Simulation summary

1. CaF2 in Fm-3m: r2SCANh c33 174 GPa, c44 36.0 GPa, c66 36.0 GPa; vs experiment: C44 33.8 GPa (fluorite, single crystal, 295.5 K, adiabatic), C66 33.8 GPa (fluorite, single crystal)
2. Mn3Al2Si3O12 in Ia-3d: rVV10 c33 277 GPa, c44 79.0 GPa, c66 79.0 GPa; vs experiment: C44 95.2 GPa (spessartite, garnet, single crystal, 298 K, 95 mol% spessartite)
3. CsCl-type LaAg in Pm-3m: BEEF-vdW c33 57.8 GPa, c44 22.3 GPa, c66 22.3 GPa; vs experiment: C44 20.9 GPa (270 K, elastic constant measurement)
4. C15 NbCr2 in Fd-3m: r²SCAN c33 311 GPa, c44 73.9 GPa, c66 73.9 GPa
5. CuInTe2 in I-42d: PBEsol c33 67.8 GPa, c44 28.6 GPa, c66 29.2 GPa
6. NbIr in P4/mmm: BEEF-vdW c33 426 GPa, c44 132 GPa, c66 47.0 GPa
7. Ti3AlC2 in P63/mmc: vdW-DF-cx c33 306 GPa, c44 125 GPa, c66 145 GPa
8. trippkeite (CuAs2O4): BLYP (remark: it relaxed far from the starting structure) c33 107 GPa, c44 2.8 GPa, c66 2.2 GPa